Simulation summary

crystal & symmetry & system & theory & remark & result & observed \\
\hline
Li$_2$ZnSnS$_4$ & I-42m & +1.5% strain applied along the [100] axis & PET-OMAD-S (machine-learned potential) & - & energy relative to the unstrained cell 0.474 meV/atom; uniaxial stress, positive in tension 0.501 GPa & - \\
Ti2SiPb & P-6m2 & - & rev-vdW-DF2 & - & density of states within about 0.2 eV of the Fermi level 0.575 states/eV per atom; mean Fermi velocity 2.857 10⁵ m/s & - \\
Cd$_5$HgS$_5$Se & P3m1 & - & HSE06@PBE & - & calculated smallest direct gap 1.354 eV & - \\
SnCSi$_6$ & R3m & - & PET-OMAD-S (machine-learned potential) & - & formation energy 0.24 eV/atom & - \\
hexagonal YAlO$_3$ & P6$_3$/mmc & - & PBEsol & - & energy relative to the Pm-3m structure -14.54 meV/atom & - \\
LiZnN & P-43m & - & PBE & - & bulk modulus 100 GPa & - \\
Sr2HfRuO6 & P4/mcc & - & MACE-MPA-0 (machine-learned potential) & - & formation energy -2.72 eV/atom & - \\
CdSb-type ZnSb & - & at 4 GPa & PBEsol & doubtful: the gap is so narrow that the bands may be crossed or inverted & calculated smallest direct gap 0.538 eV & - \\
L12 NbZn$_3$ & Pm-3m & - & PBEsol & - & volume 14.6 Å³/atom & volume 15.22 Å³/atom (diffraction) \\
In2GaSe4 & - & sheet & PBEsol & - & lattice constant a 4.071 Å; mean distance to the nearest neighbour 2.568 Å; height between the outermost atoms 10.17 Å; shortest distance from Ga to its first shell of neighbours 2.429 Å; longest distance from Ga to its first shell of neighbours 2.519 Å & - \\
Hf2Zr2N3 & R3m & -1.5% biaxial strain in the (10-10) plane & PET-OMAD-S (machine-learned potential) & - & volume 13.0 Å³/atom & - \\
Zr$_4$CN$_3$ & Pm-3m & -4.5% (001) biaxial strain & LDA & - & density of states within about 0.2 eV of the Fermi level 0.267 states/eV per atom & - \\
ordered Sn$_{0.25}$Si$_{0.75}$ & R3m & +1% strain applied along the [11-20] axis & GFN1-xTB (tight binding) & - & lowest optical phonon at the zone centre (negative if imaginary) 56.74 cm⁻¹ & - \\
Rb2PtCl6 (rubidium hexachloroplatinate) & Fm-3m & constrained to the K2PtCl6 lattice & HSE06@PBE & - & calculated smallest direct gap 3.134 eV & - \\
1T-LiTiS2 & P-3m1 & - & MACE-MPA-0 (machine-learned potential) & - & volume 16.0 Å³/atom & volume 16.03 Å³/atom (diffraction) \\
PbTiO$_3$ & R3m & - & PBE & without LO-TO splitting & highest zone-center phonon frequency 571 cm-1 & PbTiO3 (tetragonal, P4mm): highest zone-centre phonon 794 cm⁻¹ (single crystal, A1(LO3) mode, Raman) \\
BiIn$_3$Se$_2$Te$_4$ & - & two-dimensional structure & PBE & - & lowest optical phonon at the zone centre (negative if imaginary) -40.85 cm⁻¹ & - \\
Li$_2$MnFeO$_4$ & P2 & [010] axis strained by +1.5%, remaining dimensions unchanged & PBEsol & doubtful & longest distance from Fe to its first shell of neighbours 2.125 Å & - \\
CdTiN$_2$ & R-3m & - & GLLB-SC & - & hole mass (harmonic mean over directions) 0.406 m_e & - \\
NbS$_2$ & P-3m1 & constrained to the PtS$_2$ lattice & PBE+D3(BJ) & - & elastic constant C13 105.3 GPa; elastic constant C33 181.3 GPa; elastic constant C44 85.04 GPa; Poisson's ratio (Hill average) 0.308 & - \\
Ca$_3$CdO$_4$ & Cmmm & [100] axis strained by -1.5%, remaining dimensions unchanged & PBEsol & - & lowest optical phonon at the zone centre (negative if imaginary) 115.7 cm⁻¹; mean electronic relative permittivity 4.282; long-wavelength refractive index (mean over directions) 2.069 & - \\
sinoite (Si$_2$N$_2$O) & - & -4.5% (010) biaxial strain & PBEsol & - & longest distance from O to its first shell of neighbours 1.620 Å; strain normal to the (010) plane 1.778 % & - \\
LiAlH$_4$ & I4$_1$/a & +2% strain applied along the [001] axis & PBEsol & - & mean electron effective mass 0.49 m_e & - \\
TaNb$_2$C$_3$ & C2/m & - & r²SCAN & - & density of states within about 0.4 eV of the Fermi level 0.396 states/eV per atom & - \\
BaSnTe$_2$ & R-3m & - & revPBE & - & bulk modulus 31 GPa & - \\
B2 AuMg & Pm-3m & - & BLYP & - & Poisson's ratio (Hill average) 0.319 & - \\
CdHg3STe3 & Pmm2 & +1.5% uniaxial strain along [100] & PBE & - & lowest optical phonon at the zone centre (negative if imaginary) 14.76 cm⁻¹ & - \\
MnCo & P4/mmm & -3% (110) biaxial strain & MEAM (force field) & - & volume 11.2 Å³/atom & - \\
Pb$_2$TiSnO$_6$ & Pmm2 & - & PBE+U & - & hole mass (harmonic mean over directions) 0.630 m_e & - \\
YLuTa$_2$O$_8$ & P2 & - & MACE-MPA-0 (machine-learned potential) & - & formation energy -3.45 eV/atom & - \\
GeCrTe$_3$ & - & two-dimensional structure & PBEsol & - & electron affinity 4.69 eV & - \\
SnAs$_2$S$_4$ & Pnma & - & PBE & - & mean electron effective mass 0.27 m_e & - \\